First-principles data

Calculations on monoclinic LaGeSe3 (P21/c) with r²SCAN+rVV10 yield a bulk modulus K of 47 GPa.

With r²SCAN, we obtain for rhombohedral TiWC2 (R3m) a bulk modulus K of 326 GPa.

Calculations on MgPTe3 (R-3) with r²SCAN+rVV10 yield a bulk modulus K of 24 GPa.

Calculations on triclinic La7Cu16ZrO32 (P1) with r²SCAN+U yield a bulk modulus K of 160 GPa.

Calculations on trigonal Sr4Th8Sn3Bi4Sb5 (P3m1) with r²SCAN+rVV10 yield a bulk modulus K of 58 GPa.

With r²SCAN, we obtain for monoclinic BaMo2O5 (P2/m) a bulk modulus K of 193 GPa.

With r²SCAN+rVV10, we obtain for triclinic RuC2O2I2 (P-1) a bulk modulus K of 12 GPa.

With r²SCAN, we obtain for cubic PtO2 (Pa-3) a bulk modulus K of 289 GPa. Experimentally, it has a bulk modulus of 314 GPa.